Simulation summary

[HSE06] RaGaH5 (P21): calculated electronic band gap = 4.40 eV
[HSE06] TiCoP (Pnma, No. 62): calculated electronic band gap = 0.00 eV
[HSE06] Fr2NaCu2Cl6 (C2/m, No. 12): calculated electronic band gap = 0.11 eV
[HSE06] Na2SrAg2Sb2 (R-3m, No. 166): calculated electronic band gap = 0.39 eV
[GW (G0W0@r²SCAN)] GaS (R-3m): calculated electronic band gap = 2.87 eV; vs observed: GaS (3-layer polytype, R-3m): band gap 2.55 eV (film, room-temperature photoluminescence)
[HSE06] Tl4UPu3Te8 (R-3m, No. 166): calculated electronic band gap = 1.36 eV
[HSE06] Pd3Pt5 (R-3m, No. 166): calculated electronic band gap = 0.00 eV
[HSE06] hexagonal YMnO3 (P63cm, No. 185): calculated electronic band gap = 2.59 eV; vs observed: optical gap 1.35 eV (powder, absorption edge)
[r²SCAN] Bi2Cu2HfO4Se2 (I4/mmm, No. 139): calculated electronic band gap = 0.68 eV
[r²SCAN] LuZrSb (I4/mmm, No. 139): calculated electronic band gap = 0.00 eV
[HSE06] Cs2CdHfS4 (Fddd, No. 70): calculated electronic band gap = 3.99 eV
[r²SCAN] CuCdNp2O8 (Cmmm, No. 65): calculated electronic band gap = 0.68 eV
[HSE06] MgNiO2 (P4/mmm, No. 123): calculated electronic band gap = 4.73 eV
[r²SCAN+rVV10] BaLaBi2S6 (P21/c): calculated electronic band gap = 0.91 eV
[HSE06] TbHoCl6 (C2) (remark: 4f levels left out): calculated electronic band gap = 5.95 eV
[HSE06] orthorhombic Sr2Si (Pnma, No. 62): calculated electronic band gap = 0.81 eV
[HSE06] Ba7Ir(BO3)6 (R-3): calculated electronic band gap = 1.86 eV
[r²SCAN] La3Ag2Ga7 (R-3m, No. 166): calculated electronic band gap = 0.00 eV
[r²SCAN] ScMgPd (Cmcm): calculated electronic band gap = 0.00 eV
[HSE06] LiAg2MnCl6 (P1, No. 1): calculated electronic band gap = 0.92 eV
[HSE06] SrY2O4 (Cmcm): calculated electronic band gap = 4.70 eV; vs observed: SrY2O4 (Pnma): band gap 6.1 eV (vacuum-ultraviolet reflectance)
[HSE06] Cu2OSe (Cmcm): calculated electronic band gap = 0.00 eV
[r²SCAN] SnP7 (P21/c, No. 14): calculated electronic band gap = 0.71 eV
[r²SCAN+U] MgMnAsO6 (P-31c, No. 163): calculated electronic band gap = 0.00 eV
[r²SCAN+rVV10] Ba6As2NS (P21/c): calculated electronic band gap = 0.00 eV
[HSE06] RbYbSb (P4/nmm, No. 129): calculated electronic band gap = 1.84 eV
[r²SCAN] Mg2CrTaN4 (P2/m): calculated electronic band gap = 0.70 eV
[r²SCAN+rVV10] Na2CdUTe4 (P2/m, No. 10): calculated electronic band gap = 0.69 eV
[HSE06] NaAgSe (Pnma): calculated electronic band gap = 0.81 eV
[r²SCAN] Yb2RhRuO6 (C2/m, No. 12): calculated electronic band gap = 0.00 eV
[HSE06] K5PaS5 (C2/m, No. 12): calculated electronic band gap = 3.19 eV
[HSE06] anatase-type ZrO2 (I41/amd): calculated electronic band gap = 5.55 eV; vs observed: ZrO2 (phase not stated): band gap 6.0 eV (298 K)